According to PBEsol, tetragonal In2AsN (space group #115) (-1% isotropic strain within the (001) plane) has a volume of 21 Å³/atom.
According to PBE+D3(BJ), SbB2As3 (space group P-3m1) has a volume of 17 Å³/atom.
According to PBE, tetragonal PNbS4 (space group #82) (+1% isotropic strain within the (001) plane) has a volume of 28 Å³/atom.
At the PBE level, Ti2SeS (space group Pmm2) (+3.6% biaxial strain in the (010) plane) shows a volume of 17 Å³/atom.
According to r2SCAN+D4, TmSb (space group Fm-3m) has a volume of 30 Å³/atom. Experiment gives it a volume of 29.65 Å³/atom (diffraction).
At the PBEsol level, SnO2 (space group P3221) shows a volume of 16 Å³/atom. In experiments on SnO2 (P42/mnm), the volume is 11.92 Å³/atom (diffraction).
According to PBE, cubic Ba2YbSbO6 (space group #225) has a volume of 15 Å³/atom. As measured, Ba2YbSbO6 (Fm-3m) has a volume of 14.65 Å³/atom (diffraction).
At the PBEsol level, cubic V3Co (space group #223) shows a volume of 12 Å³/atom.
At the r2SCAN level, tetragonal AlSb (space group #119) shows a volume of 23 Å³/atom. Experimentally, AlSb (F-43m) has a volume of 28.86 Å³/atom (diffraction).
At the PBEsol level, tetragonal Fe2Pt3Ni3 (space group #99) (-1.5% isotropic strain within the (001) plane) shows a volume of 12 Å³/atom.
According to MACE-MPA-0 (machine-learned potential), tetragonal ordered Mg0.8Zn0.2O (space group #139) has a volume of 10 Å³/atom.
At the PBE level, rhombohedral MgSnN2 (space group #160) shows a volume of 14 Å³/atom.
At the PBEsol level, OsSe2 (space group Pa-3) (-3.6% biaxial strain in the (001) plane) shows a volume of 17 Å³/atom. In the lab, unstrained OsSe2 (Pa-3) shows a volume of 17.52 Å³/atom (diffraction).
According to PBEsol, Nb2TiRe (space group P2/m) has a volume of 16 Å³/atom.
At the PET-OMat-S (machine-learned potential) level, orthorhombic perovskite SrHfO3 (space group #62) (+3.6% isotropic strain within the (001) plane) shows a volume of 14 Å³/atom.
At the PBEsol level, tetragonal NiIrCu (space group #107) (under 3 GPa pressure) shows a volume of 12 Å³/atom.